GeSi9 (R3m)
functional: WC
calculated minimum direct band gap: 1.303 eV

Fe3Co2Pd intermetallic (P4/mmm), lattice parameters set to Fe3Co2Ni values
functional: WC
total magnetic moment per atom: 2.01 Bohr magnetons per atom

barium magnesium titanium oxide (BaMgTi2O6) (Pmm2)
functional: DFT-PBE
remark: doubtful
effective mass of electrons: 1.03 m_0

tantalum iron germanide (TaFeGe) (P-62m), alternating spin-up and spin-down (0001) planes
functional: r²SCAN+rVV10
mean atomic volume: 14.3 Å³ per atom

ZnS (zinc monosulfide) (P3m1)
functional: DFT-PBE
effective mass of electrons: 0.17 m_0
measured: ZnS (F-43m): electron mass 0.2 m_e (infrared cyclotron resonance in pulsed fields)

LiZn intermetallic (P4/mmm)
functional: DFT-r2SCAN
calculated band gap: 0.00 eV

SrHF (strontium hydride fluoride) (F-43m)
functional: SevenNet-l3i5 (machine-learned potential)
ΔHf: -2.26 eV atom⁻¹

Al2PAs (R3m), +3% uniaxial strain parallel to [0001]
functional: DFT (LDA)
mean atomic volume: 21.5 Å³ per atom

CdSnAs2 (cadmium tin diarsenide) (R3m)
functional: DFT (LDA)
mean density of states in a window of roughly ±0.2 eV centred on EF: 0.180 states/eV per atom
mean magnitude of the group velocity on the Fermi surface: 4.095 10⁵ m/s

monoclinic InSe (C2/m), +3.6% biaxial strain in the (001) plane
functional: PET-MAD-S 1.6+D3(BJ) (machine-learned potential)
remark: without LO-TO splitting
highest phonon wavenumber at q = 0 (without LO–TO splitting): 211 cm-1
measured: unstrained InSe (gamma (layered), R3m): highest zone-centre phonon 227 cm⁻¹ (Raman)

La2AlNiO6 (P4/mmm), +1% biaxial strain in the (001) plane, other dimensions held
functional: DFT-PBEsol
average distance from each atom to its closest neighbor: 2.048 angstrom
shortest O nearest-neighbour distance: 1.869 angstrom
maximum first-shell bond length around oxygen: 1.917 angstrom

InGa2PAs2 (Imm2), -3% biaxial strain in the (001) plane, other dimensions held
functional: DFT-PBEsol
average distance from each atom to its closest neighbor: 2.398 angstrom
shortest Ga nearest-neighbour distance: 2.342 angstrom
maximum first-shell bond length around gallium: 2.412 angstrom